{"formula": "Ag4Ge2TeS5", "sg": "Cm", "xc": "vdW-DF2", "cell volume per atom [Å³ per atom]": 26.9}
{"formula": "HfNb2TaC4", "sg": "P2/m, #10", "xc": "r²SCAN+SOC", "cell volume per atom [Å³ per atom]": 11.5}
{"formula": "Mg6GeO8", "sg": "Fm-3m, #225", "case": "pressure: 6 GPa", "xc": "r²SCAN", "cell volume per atom [Å³ per atom]": 9.4}
{"formula": "aluminum thiophosphate (AlPS4)", "sg": "I-4, #82", "xc": "LDA", "cell volume per atom [Å³ per atom]": 20.9, "measured": "AlPS4 (P222): volume = 23.99 Å³/atom (diffraction)"}
{"formula": "Ti2TaC2", "sg": "C2/c, #15", "xc": "MACE-MPA-0 (machine-learned potential)", "cell volume per atom [Å³ per atom]": 12.3}
{"formula": "LaBiAl2O6", "sg": "Imm2, #44", "xc": "GGA-PBEsol", "cell volume per atom [Å³ per atom]": 10.8}
{"formula": "ordered In0.25Al0.75P0.5Sb0.5", "sg": "P-4m2, #115", "xc": "PET-OMat-S (machine-learned potential)", "cell volume per atom [Å³ per atom]": 26.7}
{"formula": "PtAg3", "sg": "Pm-3m, #221", "case": "uniaxial strain ε = +2% along [001]", "xc": "GGA-PBEsol", "cell volume per atom [Å³ per atom]": 16.2}
{"formula": "VAu", "sg": "P21/m", "xc": "r²SCAN", "cell volume per atom [Å³ per atom]": 15.5}
{"formula": "Ca3PbF8", "sg": "Pm-3m, #221", "case": "biaxially strained by +1.6% in the (001) plane", "xc": "r²SCAN", "cell volume per atom [Å³ per atom]": 14.7}
{"formula": "chlorine (Cl)", "sg": "R-3m, #166", "xc": "rVV10", "cell volume per atom [Å³ per atom]": 27.8, "measured": "Cl (Cmce): volume = 28.35 Å³/atom (100 K, diffraction)"}
{"formula": "Ag2Cu2Sn", "sg": "I4mm, #107", "xc": "r²SCAN-L", "cell volume per atom [Å³ per atom]": 16.9}
{"formula": "NbTa2W3", "sg": "Cmm2, #35", "xc": "r²SCAN+SOC", "cell volume per atom [Å³ per atom]": 16.9}
{"formula": "scheelite-type silver pertechnetate", "xc": "PET-OMAD-S (machine-learned potential)", "cell volume per atom [Å³ per atom]": 13.1, "measured": "volume = 13.84 Å³/atom (100 K, diffraction)"}
{"formula": "Hf2CoZnGe2", "sg": "P3m1", "xc": "HSE", "cell volume per atom [Å³ per atom]": 16.0}
{"formula": "ordered W0.5Mo0.5Si1.75Ge0.25", "sg": "I4mm, #107", "case": "pressure: 3 GPa", "xc": "HISS+SOC", "cell volume per atom [Å³ per atom]": 13.2}
{"formula": "Pt3CdAg", "sg": "P2/m, #10", "xc": "HSE", "cell volume per atom [Å³ per atom]": 16.1}
{"formula": "aluminium vanadate (AlVO4)", "sg": "Cmcm, #63", "xc": "r²SCAN", "cell volume per atom [Å³ per atom]": 10.8}
{"formula": "Ca2AlSi3", "sg": "Imm2, #44", "xc": "r²SCAN", "cell volume per atom [Å³ per atom]": 21.1}
{"formula": "Sc3H2FBr3I3", "sg": "Cm, #8", "xc": "SevenNet-l3i5+D3(BJ) (machine-learned potential)", "cell volume per atom [Å³ per atom]": 22.0}
{"formula": "In5GaAs2P4", "sg": "C2, #5", "xc": "GAM", "cell volume per atom [Å³ per atom]": 26.7}
{"formula": "MnGe2SeTe2", "sg": "P3m1, #156", "xc": "rVV10", "remark": "not the ground state", "cell volume per atom [Å³ per atom]": 26.1}
{"formula": "CsLiSnBr2Cl4", "sg": "C2, #5", "xc": "HSE", "cell volume per atom [Å³ per atom]": 34.5}
{"formula": "WMnAl", "sg": "I4mm", "xc": "r²SCAN", "cell volume per atom [Å³ per atom]": 13.4}